Calculated properties

Q: What does PBE give for trigonal Pb$_3$Zn$_3$S$_5$Te (P3m1)?
A: The average volume per atom is 28.9 Å^3/atom.

Q: What does PBE give for trigonal TiSiC$_2$ (P3m1) (P3m1 ordered phase, 38% dissimilar pairs)?
A: The average volume per atom is 11.8 Å^3/atom.

Q: What does optB86b-vdW give for TaN (P63/mmc)?
A: The average volume per atom is 10.6 Å^3/atom.
Experiment gives it a volume of 9.89 Å³/atom (diffraction).

Task: estimate the CHGNet 0.3.0 (machine-learned potential) result for tetragonal InGa$_2$N$_3$ (I-4m2) (-1% (001) biaxial strain).
Answer: average volume per atom 12.9 Å^3/atom

Task: estimate the PBE result for L10 VIr (P4/mmm).
Answer: average volume per atom 13.9 Å^3/atom
In the lab, it shows a volume of 13.79 Å³/atom (diffraction).

Task: estimate the PET-OMat-S (machine-learned potential) result for monoclinic Ti$_3$Pd$_4$NiSi$_8$ (Pm) (uniaxial [100] strain of -0.5%).
Answer: average volume per atom 14.6 Å^3/atom

Q: What does PET-OMAD-S (machine-learned potential) give for ReO3-type WO$_3$?
A: The average volume per atom is 13.8 Å^3/atom.
In experiments on WO3 (P21/c), the volume is 13.22 Å³/atom (diffraction).

Q: What does LDA give for trigonal Ag$_5$CuSn$_6$ (P-3m1)?
A: The average volume per atom is 20.9 Å^3/atom.